Na2BrI (space group P4/mmm) | r²SCAN0 | calculated E_gap 6.08 eV
α-cristobalite germanium dioxide (space group P4₁2₁2) | PBEsol0 | calculated E_gap 6.23 eV [lab value: GeO2 (rutile, P42/mnm): band gap = 4.68 eV (10 K, optical absorption)]
Pd6SbTe2 (space group I4mm), at 5 GPa | DFT (r2SCAN) | calculated E_gap 0.00 eV
C2N4O4S3 (space group C2/c), at 1.5 GPa | HSE06+D3 | calculated E_gap 2.63 eV
PbSnMgTe₃ (space group Imm2) | DFT-LDA | calculated E_gap 0.00 eV
Sr₂NiCu (space group P6₃/mmc) | WC | calculated E_gap 0.00 eV
C₄H₆N₄O₃Se₂ (space group P1̄), (100) in-plane biaxial strain of -2.4% | HISS | calculated E_gap 4.66 eV
Sr2OPo (space group P4/nmm) | mBJ | calculated E_gap 2.60 eV
lanthanum yttrium oxide (space group R3̄), at 6 GPa | SCAN | calculated E_gap 4.54 eV
MoAl5 (space group R-3c) | HSE12s | calculated E_gap 0.00 eV
VRu₅ZrN₇ (space group R3m), constrained to the VTi₅ZrN₇ lattice | DFT (PBEsol) | calculated E_gap 0.00 eV
SrGe₂I₆ (space group C2/m), (001) in-plane biaxial strain of +2% | GW (G0W0 from r²SCAN) | calculated E_gap 3.34 eV
SO2 (space group Aea2) | PBEsol+D3(BJ) | calculated E_gap 2.88 eV
NbPd3Ge2 (space group P63/mmc), on the lattice of NbNi3Ge2 | AM05 | calculated E_gap 0.00 eV
BaCa3Se4 (space group Cmmm), on the lattice of BaCa3S4 | DFT (r2SCAN) | calculated E_gap 2.06 eV
CaTiH5 (space group Imma) | DFT (r2SCAN) | calculated E_gap 0.00 eV
Ba3Sr3Ir3Al2Ga (space group Cm) | HSEsol | calculated E_gap 0.00 eV
ordered Ge₀.₂Si₀.₈C (space group Cm), constrained to the SnSi₄C₅ lattice | TPSS | calculated E_gap 1.38 eV
SrCu2GeS4 (space group I-42m), on the lattice of CaCu2GeS4 | RS-DDH | calculated E_gap 2.53 eV [lab value: unstrained SrCu2GeS4 (trigonal): band gap = 2.8 eV]
NbMo₃Se₇Te (space group P3m1) | r²SCAN+D3(BJ) | calculated E_gap 0.00 eV
B₂PSb (space group I4̄2d) | GLLB-SC | calculated E_gap 1.38 eV
Y3Sc3RhPbSi (space group P-6), -1.2% biaxial strain in the (0001) plane | vdW-DF3-opt2 | calculated E_gap 0.00 eV
CuBiO2 (space group P21/m) | PBEsol+U+D3 | calculated E_gap 0.89 eV
Li4In2Al2Se3S5 (space group P1) | ωB97X | calculated E_gap 8.13 eV
Mg₂ZnAl (space group P4mm) | HSEsol | calculated E_gap 0.00 eV
Ti2FeIr2PdTl2 (space group P-4m2), on the lattice of Ti2FeIr2PdAl2 | hybrid DFT (HSE06) | calculated E_gap 0.00 eV
MnCo7 (space group Fm-3m), -0.5% biaxial strain in the (110) plane | DFT (r2SCAN) | calculated E_gap 0.00 eV
Hg2Cd3Se4Te (space group Imm2), +2% biaxial strain in the (100) plane, other dimensions held | SCAN | calculated E_gap 0.00 eV
NaYSn₂O₆ (space group P4/mmm) | r²SCAN+rVV10 | calculated E_gap 2.50 eV
La₂PbI₂ (space group R3̄m), (001) in-plane biaxial strain of -1% | GW (G0W0 from r²SCAN) | calculated E_gap 0.50 eV
cobalt(II) selenide (space group Fm3̄m) | DFT (PBEsol) | calculated E_gap 0.00 eV
Hf₈Cr (space group I4/mmm) | HSEsol | calculated E_gap 0.00 eV